Computed values

formula  symmetry  system  method  remark  result  experiment
Cs₆OCl₄  R3̄c, no. 167  Te replacing Cl (Te_Cl) (8-fold site), 1 in 16  DFT-r2SCAN  doubtful: it includes the strain energy of another functional's geometry  ΔE_sub 2.99 eV  -
Mg₂ZnO₃ (101̄0)  P3̄m1, no. 164  10.4 Å film  DFT-PBEsol  -  surface energy per unit area 2.66 J m⁻²  -
ZrCuSi₂  P4/nmm, no. 129  -  DFT-r2SCAN  -  a-axis lattice constant 3.687 Å; unit-cell parameter c 9.103 Å  -
ordered Mg₀.₂₅Zn₀.₇₅S  P3m1, no. 156  As replacing S (As_S) (site 2 of 4), 6.25% As  DFT-HSE06  -  calculated largest spacing between adjacent energy levels near the Fermi level 2.578 eV; calculated energy of the lowest unoccupied state relative to the highest occupied state 0.000 eV  Mg0.25Zn0.75S (alloy, P63mc): band gap 3.95 eV (film, 300 K, optical transmission)
NbWS₂Te₂  P6̄m2, no. 187  neutral Te self-interstitial (Teᵢ), 24-atom cell  rev-vdW-DF2  -  electronic DOS in a window of about ±0.4 eV centered on the Fermi energy 0.425 states/eV per atom  -
Ga₂Ta₃ (100)  P4/mbm, no. 127  10.2 Å film  RPBE  doubtful: it includes the strain energy of another functional's geometry  surface energy per unit area 2.37 J m⁻²  -
HfSnS4  P-3m1  neutral Li interstitial, 24-atom cell, from the pure elements  r²SCAN+rVV10  doubtful: it includes the strain energy of another functional's geometry  defect formation energy -1.67 eV  -
ordered KBa₁.₅Ca₁.₅  R3m, no. 160  -  PET-OMAD-S (machine-learned potential)  -  ΔEf 0.12 eV/atom  -
Ga₂S₂Te  I4₁md, no. 109  Zn replacing Ga (Zn_Ga), 6.25% Zn  DFT-PBEsol  -  a-axis lattice constant 7.059 Å; unit-cell parameter c 10.18 Å; average of the 4 shortest interatomic distances from the doping site 2.412 Å; atomic volume change ΔΩ/Ω0 -0.399 %  -
ordered Ga₀.₅Al₀.₅Sb  C2/m, no. 12  neutral H at an interstitial site (Hᵢ), 32-atom cell, from the pure elements  DFT-r2SCAN  -  defect formation energy 0.64 eV  -
rutile-type ZrO₂  P4₂/mnm, no. 136  neutral Zr vacancy (V_Zr), 24-atom cell  DFT-PBEsol  -  net magnetic moment of the simulation cell (spin only) 4 μB; largest atomic spin magnetic moment 0.948 μB  -
ordered Sn₀.₅Ge₀.₅SSe  Pm, no. 6  -  revPBE+D3(BJ)  -  me* 0.42 mₑ  -
ordered PdSn₀.₅Ge₀.₅  Pmn2₁, no. 31  -  DFT-r2SCAN  -  electronic DOS in a window of about ±0.4 eV centered on the Fermi energy 0.252 states/eV per atom  -
LiSrCa₃GaAs₄  Cm, no. 8  -  DFT-PBE  -  mass per unit volume 3.834 g/cc; average distance from each atom to its closest neighbor 2.703 Å; a-axis lattice constant 16.34 Å; lattice parameter b 4.296 Å; unit-cell parameter c 7.208 Å; ∠(a, c) of the conventional cell 91.17 degrees  -
Ta₅Sb₄  I4/m, no. 87  -  r²SCAN+rVV10  -  calculated bandgap energy 0.00 eV  -
Ca₂AsBr  P3m1, no. 156  -  DFT (LDA)  doubtful  directionally averaged hole effective mass (harmonic mean) 1.005 mₑ  -
monoclinic HfO₂  P2₁/c, no. 14  -  DFT-PBEsol  -  minimum nearest-neighbour distance 2.048 Å  -
Ga₄ScAlN₆  Cm, no. 8  S replacing N (S_N) (site 2 of 6), 1 in 18  MACE-MPA-0 (machine-learned potential)  -  ΔE_sub 1.73 eV  -
ordered W₀.₅Mo₀.₅SeTe  Pm, no. 6  Sb replacing Se (Sb_Se) (site 3 of 4), 12.5% Sb  DFT-PBE  -  electronic DOS in a window of about ±0.4 eV centered on the Fermi energy 0.314 states/eV per atom  -
Ge₂SiC  Pmm2, no. 25  P replacing C (P_C), 25% P  DFT-PBE  doubtful: the cells may differ in a second way, such as a distortion that only some of them made, so their differences needn't come from the stated change  electronic DOS in a window of about ±0.4 eV centered on the Fermi energy 0.196 states/eV per atom  -
In₂GaP₃ (112̄0)  P3m1, no. 156  6.1 Å film  PBE0@PBE  -  calculated bandgap energy 1.84 eV  -
FeNi₂O₄  I4₁/amd, no. 141  -  DFT-PBE  doubtful  a-axis lattice constant 5.735 Å; unit-cell parameter c 8.110 Å  -
CaF₂ (111)  Fm3̄m, no. 225  6.3 Å film  DFT-PBE  -  conduction band minimum below the vacuum level 1.50 eV  -
BaSrTe2  P4/mmm  -  r²SCAN+D3(BJ)  -  volume 40.3 Å^3/atom  -
MgZnO2  P4/mmm  neutral Zn vacancy, 32-atom cell  DFT-r2SCAN  doubtful: the moment doesn't fit the electron count, so bands are partly filled on this k-mesh  calculated largest spacing between adjacent energy levels near the Fermi level 2.596 eV; calculated energy of the lowest unoccupied state relative to the highest occupied state 0.000 eV  MgZnO2 (alloy, P63mc): band gap 4.5 eV (film)
PdSn4  Ccce  -  PET-OMat-S (machine-learned potential)  -  volume 24.9 Å^3/atom  volume 23.55 Å³/atom (diffraction)
ordered Ta₁.₅Nb₁.₅P₂N  C2, no. 5  -  DFT-PBE  -  mean bond length at the P site for 6-fold coordination 2.479 Å; mean bond length at the N site for 6-fold coordination 2.410 Å  -
rock salt LiCl (110)  -  14.3 Å film  DFT-PBE  -  calculated bandgap energy 5.17 eV  bulk LiCl (Fm-3m): band gap 9.4 eV
NiAs-type ZrTe  P63/mmc  (11-20) surface, 3.7 Å film  DFT-PBEsol  -  work function 3.92 eV  -
Sr₃Li  Fm3̄m, no. 225  -  DFT-r2SCAN  -  electronic DOS in a window of about ±0.4 eV centered on the Fermi energy 1.059 states/eV per atom  -
CoNiSi4  R-3m  (11-20) surface, 3.8 Å film  DFT-PBEsol  -  work function 4.71 eV  -
CsRbPdBiAs  Amm2, no. 38  -  DFT-PBE  -  mass per unit volume 5.372 g/cc; average distance from each atom to its closest neighbor 3.002 Å; a-axis lattice constant 6.663 Å; lattice parameter b 7.318 Å; unit-cell parameter c 15.44 Å; mean bond length at the Cs site for 2-fold coordination 3.757 Å  -